First-principles data

With GFN1-xTB (tight binding), we obtain for In5Ga2P4As3 [R3m] a bulk modulus K of 63 GPa. Calculations on Sr6MnNb2O12 [C2/m, no. 12] with r2SCAN yield a largest local magnetic moment (spin contribution) of 4.440 μ_B. With PET-OMAD-S (machine-learned potential), we obtain for Ga2TeS [R-3m] a Voigt–Reuss–Hill shear modulus of 18.21 GPa, an aggregate Young's modulus Y (VRH) of 49.65 GPa, an elastic tensor component C11 of 86.88 GPa, an elastic tensor component C12 of 51.27 GPa, an elastic tensor component C13 of 45.11 GPa and an elastic tensor component C33 of 87.44 GPa. Calculations on Sb4As3I3 [C2/m, no. 12] (+2% biaxial strain in the (001) plane) with LDA yield a N(E) within ~0.2 eV of EF of 0.448 states/eV per atom, a strain energy of 4.105 meV/atom and a mean in-plane normal stress in the tension-positive convention of 1.140 GPa. Calculations on Hf2Nb2CN3 [Pm] (-0.75% biaxial strain in the (001) plane) with r2SCAN yield a volume per atom of 11.3 A^3/atom. Calculations on beta-silicon nitride (at 20 GPa) with MACE-MPA-0 (machine-learned potential) yield a volume per atom of 9.9 A^3/atom. In experiments on Si3N4 (P63/m) at ambient pressure, the volume is 10.40 Å³/atom (295 K, diffraction). Calculations on InY3Al2N6 [P3m1] with PBE yield a D_calc of 4.665 g/cm3, a nearest-neighbor distance averaged over all atoms of 2.065 Å, an a of 3.582 Å, a lattice constant c of 16.64 Å and an average distance from the Y site to its 4 nearest neighbors of 2.221 Å. Calculations on VNbS4 [P-6m2, no. 187] (-2.4% biaxial strain in the (0001) plane) with optB86b-vdW yield a calculated energy gap of 0.00 eV. With PBE+SOC, we obtain for an isolated sheet of TaW2S3Se3 (remark: doubtful) a vacuum work function of 5.38 eV. With CHGNet 0.3.0 (machine-learned potential), we obtain for TiNbGe4 [F222, no. 22] (-1.5% biaxial strain in the (001) plane) a volume per atom of 16.1 A^3/atom. Calculations on B2NAs [P3m1, no. 156] with LDA yield a N(E) within ~0.2 eV of EF of 0.047 states/eV per atom. Calculations on GdNb3O9 [C2/m] with PBE+U yield a magnetic moment of 0.54 μB/atom.